Computed values

Q: What does r2SCAN+D3(BJ) give for monoclinic Br2I2Pt in P2/m?
A: The density of states within about 0.2 eV of the Fermi energy is 0.475 states/eV per atom, the Voigt–Reuss–Hill shear modulus is 12.92 GPa, the Hill Young's modulus EH is 33.17 GPa and the polycrystalline Poisson's ratio ν (Hill average) is 0.284.

Q: What does DFT-r2SCAN give for monoclinic cadmium zirconium oxide (Cd2Zr3O8) in C2/m?
A: The static dielectric constant ε0 is 18.

Task: estimate the MACE-MPA-0 (machine-learned potential) result for tetragonal molybdenum iron silicide (MoFe3Si2) in P4/mmm ([001] axis strained uniaxially by -0.8%) (remark: without LO-TO splitting).
Answer: highest Γ-point phonon frequency 326 cm^-1

Task: estimate the r2SCAN+D3(BJ) result for GaBNP in P3m1 (at 6 GPa).
Answer: calculated minimum direct energy gap 0.891 eV

Task: estimate the PET-MAD-S 1.6 (machine-learned potential) result for osbornite (titanium(III) nitride) (under biaxial strain of +0.5% in the (001) plane).
Answer: strain-induced change in total energy 0.889 meV per atom and direction-averaged in-plane stress σip (positive for tension) 2.952 GPa

Q: What does DFT-HSE06 give for trigonal Ga3P4Sb in P3m1 (remark: without LO-TO splitting)?
A: The highest Γ-point phonon frequency is 376 cm^-1.

As measured, Ir2La (Fd-3m) has a volume of 18.92 Å³/atom (diffraction).
Q: What does DFT-r2SCAN give for cubic Laves phase Ir2La?
A: The cell volume per atom is 19 Å³/atom.

Q: What does DFT-PBEsol give for monoclinic Bi3O2SbTe4 in Cm (remark: doubtful)?
A: The direction-averaged optical dielectric constant is 21.60 and the n_avg (long-wavelength limit, mean over directions) is 4.647.

Task: estimate the DFT-r2SCAN result for MgCdZn2Te4 in I-42m.
Answer: electron effective mass m* 0.13 m0

Task: estimate the DFT-HSE06 result for tetragonal BeGa2N4Si in I-42m (with the lattice vectors of BeAl2SiN4).
Answer: calculated bandgap energy 4.7 eV

Q: What does DFT-r2SCAN give for orthorhombic calcium iron oxide (Ca2FeO3) in Immm (remark: not the ground state)?
A: The highest zone-center phonon frequency of the computed cell is 516.6 cm^-1 and the largest local magnetic moment (spin contribution) is 3.553 μB.

Q: What does rSCAN give for orthorhombic molybdenum tin germanide (Mo2Sn3Ge) in Fmm2 (with the lattice vectors of Mo2Sn3Pb)?
A: The density of states within about 0.2 eV of the Fermi energy is 0.414 states/eV per atom.

Task: estimate the PET-OMAD-S (machine-learned potential) result for gamma-molybdenum monocarbide in P-6m2 (under biaxial strain of -1% in the (0001) plane).
Answer: strain-induced change in total energy 4.116 meV per atom and direction-averaged in-plane stress σip (positive for tension) -6.591 GPa

Q: What does optB88-vdW give for tetragonal rubidium sodium beryllium phosphide (RbNaBe2P2) in P4mm?
A: The cell volume per atom is 20 Å³/atom.

Task: estimate the MS2 result for CsAlSeS in Ama2 (+1% uniaxial strain along [001]).
Answer: strain-induced change in total energy 0.007 meV per atom and axial stress under uniaxial loading (tensile positive) 0.107 GPa

Task: estimate the DFT-PBEsol result for tetragonal Rh5Al intermetallic in P4/mmm.
Answer: resistivity ρ at 300 K 12 μΩ cm

Q: What does DFT-PBEsol give for Ta2VRh in P4/mmm?
A: The directionally averaged resistivity–mean free path product is 9.566 10⁻¹⁶ Ω m², the basal-plane resistivity scaling figure of merit (ρ0λ) is 8.271 10⁻¹⁶ Ω m², the ρλ along the c-axis is 13.92 10⁻¹⁶ Ω m², the polycrystalline Poisson's ratio ν (Hill average) is 0.369, the longitudinal sound velocity vl (polycrystalline) is 4.823 km s⁻¹ and the isotropic aggregate VS is 2.200 km s⁻¹.

Q: What does AM05 give for trigonal hafnium vanadium carbide (HfV2C3) in P-3m1?
A: The density of states within about 0.2 eV of the Fermi energy is 0.385 states/eV per atom.

Task: estimate the DFT-r2SCAN result for cubic hafnium tin oxide (Hf3SnO8) in P-43m.
Answer: calculated density 9.899 g/cc, average nearest-neighbor distance ⟨dNN⟩ 2.055 Å, a-axis length 5.081 Å and average distance from the Sn site to its 4 nearest neighbors 1.974 Å

Task: estimate the DFT (LDA) result for cubic TiTaMoAl intermetallic in F-43m.
Answer: enthalpy of formation -0.2 eV/atom

Q: What does TASK give for rhombohedral bismuth aluminum selenide (BiAlSe3) in R3m?
A: The calculated minimum direct energy gap is 1.966 eV.

Task: estimate the DFT-r2SCAN result for monoclinic Mo3W5 intermetallic in C2 (with the lattice vectors of Nb3W5).
Answer: calculated bandgap energy 0.0 eV

Experimentally, unstrained TiO2 (rutile, P42/mnm) has a highest zone-centre phonon of 826 cm⁻¹ (B2g, highest Raman-active mode).
Q: What does DFT-PBEsol give for baddeleyite-type titanium(IV) oxide (under +1.5% shear between [100] and [010]) (remark: without LO-TO splitting)?
A: The highest Γ-point phonon frequency is 780 cm^-1.

Q: What does DFT (LDA) give for HgZn3S2Se2 in Pm (remark: without LO-TO splitting)?
A: The highest Γ-point phonon frequency is 334 cm^-1.

In experiments on unstrained WS2 (P63/mmc), the thermal conductivity is 2.9 W/(m K) (along c, 295 K, frequency-domain thermoreflectance).
Q: What does rev-vdW-DF2 give for 3R-tungsten(IV) sulfide (under biaxial strain of +4.5% in the (0001) plane) (remark: doubtful: two programs disagree under rev-vdW-DF2)?
A: The c-axis phonon thermal conductivity κph at T = 300 K is 3.635 W/mK.

Q: What does PET-OMAD-S (machine-learned potential) give for Pt2AuZn3 in P4/mmm?
A: The cell volume per atom is 14 Å³/atom.

Q: What does DFT (LDA) give for tetragonal W4Ag intermetallic in I4/m?
A: The calculated bandgap energy is 0.0 eV.

Q: What does WC give for half-Heusler TiCoSb in F-43m?
A: The electron effective mass m* is 2.06 m0.

Task: estimate the PET-OMat-S (machine-learned potential) result for Nb3V3Al2 in I4mm.
Answer: cell volume per atom 16 Å³/atom

Q: What does vdW-DF give for orthorhombic iridium palladium platinum oxide (Ir2PdPtO8) in Immm?
A: The enthalpy of formation is -0.8 eV/atom.

Experiment gives unstrained YVO4 (tetragonal, I41/amd) a refractive index of 2.1 (single crystal, average index) and a size of the birefringence of 0.23 (single crystal, at 589 nm).
Q: What does DFT-PBEsol give for scheelite-type yttrium vanadate ([001] axis strained uniaxially by -2%)?
A: The lowest zone-centre optic mode frequency (negative when imaginary) is 151.9 cm^-1, the direction-averaged optical dielectric constant is 5.119, the n_avg (long-wavelength limit, mean over directions) is 2.263 and the birefringence Δn (ne − no) is -0.102.

Q: What does DFT-HSE06 give for orthorhombic O4SiSn in Cmmm (under biaxial strain of -1.5% in the (001) plane)?
A: The calculated bandgap energy is 4.4 eV.